compound	symmetry	case	expt.	functional	remark	result
Tb2C2Te	C2/c	-	-	r²SCAN	-	density 7.67 g/cm³; energy above competing phases -41 meV/atom; states at Fermi level 0.20 per eV per atom
FeIr2Th	P4/mmm	(2 1 2) facet	-	r²SCAN	-	surface energy 1.2 J/m2
inverse spinel Mg2O4Ti	Imma	-	-	a fit to the RPA's screening (on r2SCAN's bands)	-	inverse range of the screening 1.40 Å⁻¹
kyawthuite (BiO4Sb)	C2/c	NM calculation	BiO4Sb (C2/c): volume = 12.86 Å³/atom (293 K, diffraction)	r²SCAN	-	volume 13 Å³/atom
ordered Mg0.5Cd0.5S	P-4m2	-	-	r²SCAN	-	calculated band gap 2.6 eV
MgAl(HAsO4)(AsO4)·2H2O	P21	(1 1 -1) facet	-	r2SCAN+rVV10	-	surface energy 0.8 J/m2
CdGa4Rh5	P4/mmm	(1 1 1) facet	-	r²SCAN	-	surface energy 1.7 J/m2
Ga4Gd2RuSn2	I4/mmm	(0 0 1) facet	-	r²SCAN	-	adsorption energy of whole H2 in r2SCAN -0.10 eV
Li4V5O10	P1	-	-	r2SCAN+U	-	calculated least direct gap 0.95 eV
YAl2Ge2	P-3m1	(10-12) surface	-	r²SCAN	on (10−12), C next to Y, H to Ge and Y	barrier to splitting adsorbed CH4 in r2SCAN 1.43 eV; barrier to splitting gaseous CH4 in r2SCAN 1.214 eV; transition-state energy for splitting CH4 in r2SCAN 1.21 eV
ordered ZnSe0.75S0.25	I-42m	-	-	HSE	-	calculated least direct gap 2.68 eV
CaGdPt4	F-43m	-	-	r²SCAN	-	volume 19 Å³/atom
TaNb2O6	P42/mnm	(102) surface	-	GGA-PBEsol	-	work function 4.0 eV
BaMgO6SrW	F-43m	(2 1 0) facet	-	GGA-PBEsol	-	surface energy 1.2 J/m2
alumotantite (AlO4Ta)	-	element: Cu	-	r²SCAN	-	mean binding energy of Cu in the voids -3.33 eV; swelling on filling with Cu 23.4 %
BaHfO8P2	C2/m	-	-	r2SCAN+rVV10	-	density 4.80 g/cm³; energy above competing phases -13 meV/atom; cohesive energy 6.37 eV/atom